First-principles data

1. Fe$_2$Pt intermetallic [Fd-3m, no. 227], spins parallel: EV93 (remark: doubtful) spin polarisation of the electronic states near the Fermi level -7.06 %
2. spinel CuCr$_2$S$_4$, started as Fd-3m: PBEsol (remark: doubtful: differences from other cells or methods may come from unequal k-meshes, smearings or other settings) spin polarisation of the electronic states near the Fermi level 80.12 %
3. TiNbCo$_5$Ni intermetallic [Pmm2, no. 25], on the lattice of TiNbCo5Al: r2SCAN (remark: doubtful) spin polarisation of the electronic states near the Fermi level -81.77 %, maximum spin magnetic moment on a single atom 1.654 μ_B
4. La$_2$Fe$_2$O$_3$S$_2$ [I4/mmm, no. 139], -2.4% uniaxial strain along [110]: r2SCAN spin polarisation of the electronic states near the Fermi level -99.73 %, maximum spin magnetic moment on a single atom 3.539 μ_B, energy relative to the unstrained structure 5.005 meV per atom, σ$_{uniaxial}$ (tensile > 0) -4.117 GPa; vs experiment: unstrained La2Fe2O3S2 (anti-Sr2MnO2Mn2Sb2 type, tetragonal, I4/mmm): ordered moment 3.3 μB (for Fe, 1.8 K, neutron powder diffraction)
5. Cs2I6KV [Fm-3m, cubic]: LDA spin polarisation of the electronic states near the Fermi level 100 %, maximum spin magnetic moment on a single atom 1.853 μ_B
6. InCr4NiSe8 [F-43m], +0.75% uniaxial strain along [001]: r2SCAN spin polarisation of the electronic states near the Fermi level -62.76 %, maximum spin magnetic moment on a single atom 3.071 μ_B, σ$_{uniaxial}$ (tensile > 0) -0.054 GPa
7. DyFe3B2 [P6/mmm]: HSE06 spin polarisation of the electronic states near the Fermi level 24.44 %, maximum spin magnetic moment on a single atom 4.802 μ_B
8. V$_2$SSe$_3$ [Pmn2$_1$, no. 31], +3% biaxial strain in the (001) plane: r2SCAN+rVV10 spin polarisation of the electronic states near the Fermi level 66.84 %, maximum spin magnetic moment on a single atom 1.371 μ_B, energy relative to the unstrained structure 12.90 meV per atom, average in-plane stress (σ$_{xx}$ + σ$_{yy}$)/2 (tensile > 0) 3.296 GPa
9. YMn2Ga2 [P4/nmm]: r2SCAN spin polarisation of the electronic states near the Fermi level -7.19 %, maximum spin magnetic moment on a single atom 3.696 μ_B
10. lanthanum manganese iridium arsenide (La$_2$MnIr$_3$As$_4$) [P-4m2, no. 115]: r2SCAN spin polarisation of the electronic states near the Fermi level 12.53 %, maximum spin magnetic moment on a single atom 3.875 μ_B
11. vanadium sulfide (VS$_2$), two-dimensional (2D) nanosheet: PBEsol spin polarisation of the electronic states near the Fermi level -0.23 %
12. Ni5Cu3 [R-3m]: MVS (remark: doubtful) spin polarisation of the electronic states near the Fermi level -78.09 %
13. lanthanum samarium nitride (LaSm$_3$N$_4$) [Pm-3m, no. 221], -1.2% uniaxial strain along [110]: PBEsol spin polarisation of the electronic states near the Fermi level 98.92 %, maximum spin magnetic moment on a single atom 5.079 μ_B, energy relative to the unstrained structure 1.409 meV per atom, σ$_{uniaxial}$ (tensile > 0) -2.339 GPa
14. Cr5Fe3 [Cmmm]: PBEsol spin polarisation of the electronic states near the Fermi level 26.26 %, magnetocrystalline anisotropy energy E$_{MCA}$ (positive favors an easy axis) 0.024 meV per atom, E$_{MCA}$/V (easy axis positive) 0.345 MJ/m³, element-resolved orbital moment for the most magnetic element 0.034 μ_B, isotropic shear modulus μ (Hill approximation) 119.2 GPa, Hill Young's modulus E$_H$ 309.5 GPa
15. potassium nickel oxide (K$_3$NiO$_2$) [P4$_2$/mnm, no. 136], -3% biaxial strain in the (110) plane, other dimensions held: PBEsol spin polarisation of the electronic states near the Fermi level -98.05 %, maximum spin magnetic moment on a single atom 0.751 μ_B, energy relative to the unstrained structure 10.98 meV per atom, average in-plane stress (σ$_{xx}$ + σ$_{yy}$)/2 (tensile > 0) -2.911 GPa
16. RuRhNi$_2$Cu$_8$ intermetallic [I4/mmm, no. 139]: optB88-vdW (remark: doubtful) spin polarisation of the electronic states near the Fermi level -1.08 %
17. filled skutterudite CaFe$_4$Sb$_{12}$: WC spin polarisation of the electronic states near the Fermi level -46.58 %, maximum spin magnetic moment on a single atom 0.546 μ_B
18. gallium cobalt fluoride (GaCoF$_6$) [R-3, no. 148]: PBEsol spin polarisation of the electronic states near the Fermi level -100 %, maximum spin magnetic moment on a single atom 3.114 μ_B
19. MnCo$_3$Ga$_2$ intermetallic [P-3m1, no. 164], +2.4% uniaxial strain along [1-100], other dimensions held: r2SCAN (remark: doubtful) spin polarisation of the electronic states near the Fermi level 16.09 %
20. Y2Ni3MnGe4 [P-4m2], -2.4% biaxial strain in the (001) plane: v2-sregTM (remark: doubtful) spin polarisation of the electronic states near the Fermi level 17.80 %
21. thulium palladium platinum phosphide (Tm$_2$PdPtP$_2$) [P-4m2, no. 115]: PBEsol spin polarisation of the electronic states near the Fermi level -89.68 %, maximum spin magnetic moment on a single atom 1.555 μ_B
22. thulium palladium platinum arsenide (Tm$_2$PdPtAs$_2$) [P-4m2, no. 115]: r2SCAN spin polarisation of the electronic states near the Fermi level -82.85 %, maximum spin magnetic moment on a single atom 1.778 μ_B
23. VPt$_3$Se$_6$Te$_2$ [P3m1, no. 156], +2% uniaxial strain along [11-20]: SCAN+rVV10 spin polarisation of the electronic states near the Fermi level 42.31 %, maximum spin magnetic moment on a single atom 1.866 μ_B
24. barium dysprosium bismuth oxide (Ba$_2$DyBiO$_6$) [Fm-3m, no. 225], at 2 GPa: PBEsol spin polarisation of the electronic states near the Fermi level -96.43 %, maximum spin magnetic moment on a single atom 4.901 μ_B
25. V$_3$Fe intermetallic [Pm-3n, no. 223], on the lattice of V3Rh: SCAN spin polarisation of the electronic states near the Fermi level -27.47 %, maximum spin magnetic moment on a single atom 2.087 μ_B
26. MnAs$_2$Se$_2$ [P-3m1, no. 164]: vdW-DF-cx (remark: doubtful) spin polarisation of the electronic states near the Fermi level -22.29 %
27. Mn$_5$Co$_6$Cd intermetallic [Cmmm, no. 65]: PBEsol spin polarisation of the electronic states near the Fermi level 54.63 %, maximum spin magnetic moment on a single atom 2.964 μ_B
28. Eu$_2$Rh$_2$Al$_8$SiGe$_3$ [I4mm, no. 107], at 8 GPa: PBEsol (remark: doubtful) spin polarisation of the electronic states near the Fermi level 62.47 %
29. iron gallium silicide (Fe$_4$Ga$_5$Si$_3$) [C2, no. 5]: PBEsol spin polarisation of the electronic states near the Fermi level -15.96 %, maximum spin magnetic moment on a single atom 0.671 μ_B
30. CsRbIrCl$_4$Br$_2$ [I-4m2, no. 119], +3.6% biaxial strain in the (001) plane, other dimensions held: AM05 spin polarisation of the electronic states near the Fermi level -69.06 %, maximum spin magnetic moment on a single atom 0.587 μ_B
31. Ti$_{10}$Mn$_8$FeRu intermetallic [I4/mmm, no. 139]: PBEsol (remark: doubtful) spin polarisation of the electronic states near the Fermi level -33.14 %, maximum spin magnetic moment on a single atom 0.892 μ_B
32. LaCuV$_2$O$_7$Cl [P4/mmm, no. 123]: r2SCAN spin polarisation of the electronic states near the Fermi level -20.90 %, maximum spin magnetic moment on a single atom 0.622 μ_B